Simulation summary

1. LaPtSi (I4_1md, no. 109): r2SCAN (remark: without LO-TO splitting) highest phonon wavenumber at q = 0 (without LO–TO splitting) 321 cm-1
2. InAl4P5 (I-4m2): PBEsol S-wave velocity of the polycrystalline material 3.796 km s⁻¹, θ_D from the mean sound velocity 453.9 K
3. Ga4B2As3Sb3 (P3m1, no. 156): MACE-MPA-0 (machine-learned potential) G_H 23.22 GPa, Young's modulus E in the Hill approximation 61.71 GPa, elastic stiffness constant C11 80.30 GPa, elastic stiffness constant C12 40.62 GPa, elastic stiffness constant C13 45.32 GPa, elastic stiffness constant C33 133.3 GPa
4. RhPdCuAl (F-43m, no. 216), pressurized to 12 GPa: PBEsol (remark: without LO-TO splitting) highest phonon wavenumber at q = 0 (without LO–TO splitting) 322 cm-1
5. SrGeTeO6 (P312): r2SCAN+D3(BJ)-ATM calculated smallest valence-to-conduction band gap at the same k-point 4.242 eV
6. silver gallium sulfide (Cc, no. 9): LDA average volume per atom 20.5 A^3/atom; vs expt.: AgGaS2 (I-42d): volume 21.30 Å³/atom (diffraction)
7. Hf3ZrSe8 (P2/m, no. 10): B3LYP calculated bandgap 1.01 eV
8. IrPtNiAl3 (P4mm, no. 99): HSE06 (remark: doubtful: it includes the strain energy of another functional's geometry) enthalpy of formation -1.00 eV/atom
9. BaP3 (P2_1/c, no. 14): HSE06 enthalpy of formation -0.78 eV/atom
10. Ni3Ag2AuIn6 (R-3, no. 148): PET-OMat-S (machine-learned potential) G_H 20.88 GPa, Young's modulus E in the Hill approximation 56.62 GPa, maximum zone-centre vibrational frequency of the computational cell 199.8 cm-1, mixing energy relative to NiAuIn2 and NiAgIn2 in the P-3m1 structure 2.063 meV per atom, Poisson's ratio ν_H in the Hill approximation 0.356, polycrystalline longitudinal sound velocity 3.302 km s⁻¹
11. YLuZr (P3m1, no. 156): SevenNet-l3i5 (machine-learned potential) incompressibility 67 GPa
12. Ca2Ag2SeTeF2 (P4mm): r2SCAN+rVV10 calculated smallest valence-to-conduction band gap at the same k-point 1.446 eV
13. V3Cu2 (I4/mmm, no. 139): r2SCAN+SOC average volume per atom 12.5 A^3/atom
14. 1T-SnSSe, +3% [11-20] uniaxial strain, lateral dimensions fixed: DD-r2SCANH calculated smallest valence-to-conduction band gap at the same k-point 2.137 eV
15. Sc3Sb2 (R-3m, no. 166): PBEsol near-Fermi-level density of states (DOS, window half-width ≈ 0.2 eV) 0.975 states/eV per atom
16. Nb3As (Pm-3n, no. 223): revTPSS (remark: doubtful) near-Fermi-level density of states (DOS, window half-width ≈ 0.2 eV) 0.548 states/eV per atom
17. SnZnSe2 (R3m), at 4 GPa: PET-OMat-S+D3(BJ) (machine-learned potential) average volume per atom 24.1 A^3/atom
18. HfTiCu (P4/mmm, no. 123): r2SCAN electrical resistivity at 300 K 44.5 μΩ cm
19. In4PN2Sb (Pm, no. 6): PET-OMAD-S (machine-learned potential) S-wave velocity of the polycrystalline material 2.217 km s⁻¹, θ_D from the mean sound velocity 267.0 K
20. MgCd4Se5 (R3m, no. 160): r2SCAN a-axis lattice constant 4.312 Å, unit cell dimension c 52.77 Å, D_calc 5.093 g/cc, avg. NN distance r_NN 2.630 Å
21. Ga2Al2TeS3Se2 (P1, no. 1): rev-vdW-DF2 (remark: doubtful: it includes the strain energy of another functional's geometry) enthalpy of formation -0.76 eV/atom
22. Sc2InN3 (I4/mmm, no. 139), pressurized to 5 GPa: r2SCAN a-axis lattice constant 3.198 Å, unit cell dimension c 13.64 Å, D_calc 5.875 g/cc, avg. NN distance r_NN 2.221 Å, shortest bond length from N to its first coordination sphere 2.202 Å, longest N–neighbour distance in the first coordination sphere 2.331 Å
23. SrCaAu2 (Amm2, no. 38): PBEsol (remark: without LO-TO splitting) highest phonon wavenumber at q = 0 (without LO–TO splitting) 164 cm-1
24. CsRbMg2Cl6 (Fm-3m): r2SCAN+D3(BJ)-ATM maximum zone-centre vibrational frequency of the computational cell 289.4 cm-1, mixing energy relative to RbMgCl3 and CsMgCl3 in the Pm-3m structure 1.442 meV per atom
25. SrMgTe2 (R-3m, no. 166): PBEsol hole eff. mass (directional harmonic avg.) 0.290 mₑ, G_H 23.22 GPa, Young's modulus E in the Hill approximation 58.86 GPa, elastic stiffness constant C11 69.67 GPa, elastic stiffness constant C12 26.77 GPa
26. V2MoCr (F-43m, no. 216), (001) biaxial strain, ε = +3%: MS1 average volume per atom 13.8 A^3/atom
27. SrTa2S5O (Cm), +2% uniaxial strain along [001], other dimensions held: SevenNet-l3i5 (machine-learned potential) E_strained − E_unstrained 1.295 meV per atom, axial stress under uniaxial loading (tensile positive) 0.900 GPa
28. Si5CGe4 (I-4m2, no. 119), pressurized to 6 GPa: PBEsol lowest ω_opt(Γ) (< 0 if imaginary) 61.06 cm-1
29. Cs2TlCl3 (Immm), -0.75% biaxial strain in the (001) plane: PBEsol (remark: without LO-TO splitting) highest phonon wavenumber at q = 0 (without LO–TO splitting) 132 cm-1
30. cesium lithium tungstate (I-4, no. 82): r2SCAN calculated smallest valence-to-conduction band gap at the same k-point 5.309 eV
31. Al5P3O3 (Pmm2, no. 25): HSE06 calculated bandgap 1.46 eV
32. SrPdBr6 (R-3, no. 148): N12 lowest ω_opt(Γ) (< 0 if imaginary) 47.06 cm-1